{"formula": "HfCs2S3", "sg": "P21/m", "xc": "PET-OMAD-S+D3(BJ) (machine-learned potential)", "energy of formation [eV per atom]": -1.6}
{"formula": "Mg2Cd4Te5S", "sg": "Cm", "xc": "PBE+D3(BJ)", "remark": "doubtful: it includes the strain energy of another functional's geometry", "energy of formation [eV per atom]": -0.6}
{"formula": "Hf2ZrTi2N5", "sg": "Imm2", "xc": "vdW-DF-C09", "remark": "doubtful: it includes the strain energy of another functional's geometry", "energy of formation [eV per atom]": -2.2}
{"formula": "yttrium orthotantalate (YTaO4)", "sg": "P21/c", "xc": "DFT-PBE", "energy of formation [eV per atom]": -3.3, "expt.": "YTaO4 (M' monoclinic, P2/c): formation enthalpy = -3.571 eV/atom (powder, 298 K, oxide melt solution calorimetry with literature oxide enthalpies)"}
{"formula": "diantimony trisulfide (Sb2S3)", "sg": "Pnma", "xc": "r²SCAN+D3(BJ)", "remark": "doubtful: it includes the strain energy of another functional's geometry", "energy of formation [eV per atom]": -0.4, "expt.": "formation enthalpy = -129.7 kJ/mol (powder, 298 K, direct synthesis calorimetry)"}
{"formula": "ordered In0.5Ga0.5S", "sg": "R3m", "case": "two-dimensional crystal, 1 layer", "xc": "PBE+D3", "remark": "doubtful: it includes the strain energy of another functional's geometry", "energy of formation [eV per atom]": -0.6}
{"formula": "NbTiGe4", "sg": "F222", "xc": "DFT (LDA)", "remark": "doubtful: it includes the strain energy of another functional's geometry", "energy of formation [eV per atom]": -0.5}
{"formula": "ZnCd3Te2Se2", "sg": "Cmm2", "xc": "DFT-PBE", "energy of formation [eV per atom]": -0.5}
{"formula": "2H-stannic sulfide", "xc": "PET-OMAD-S (machine-learned potential)", "remark": "doubtful: it includes the strain energy of another functional's geometry", "energy of formation [eV per atom]": -0.4, "expt.": "formation enthalpy = -168 kJ/mol (trigonal)"}
{"formula": "Ag3Au", "sg": "R-3m", "xc": "BLYP", "remark": "doubtful: it includes the strain energy of another functional's geometry", "energy of formation [eV per atom]": 0.1}
{"formula": "MoWSO3", "case": "two-dimensional crystal", "xc": "revPBE", "energy of formation [eV per atom]": -1.5}
{"formula": "potassium hexafluoroplatinate (K2PtF6)", "sg": "P-3m1", "xc": "PET-MAD-S 1.6 (machine-learned potential)", "energy of formation [eV per atom]": -2.4, "expt.": "formation enthalpy = -2.367 eV per atom (at 298 K, by solution calorimetry)"}
{"formula": "NiCoSrBaO5", "sg": "Pmmm", "xc": "DFT-PBE", "energy of formation [eV per atom]": -1.7}
{"formula": "CuMg2", "sg": "Fddd", "xc": "DFT (LDA)", "remark": "doubtful: it includes the strain energy of another functional's geometry", "energy of formation [eV per atom]": -0.1, "expt.": "formation enthalpy = -29.41 kJ/mol (calorimetry)"}
{"formula": "SnHfS2Se2", "sg": "Pm", "xc": "DFT-r2SCAN", "remark": "doubtful: it includes the strain energy of another functional's geometry", "energy of formation [eV per atom]": -1.0}
{"formula": "GeSiO4", "sg": "C2221", "xc": "SevenNet-0 (machine-learned potential)", "energy of formation [eV per atom]": -2.2}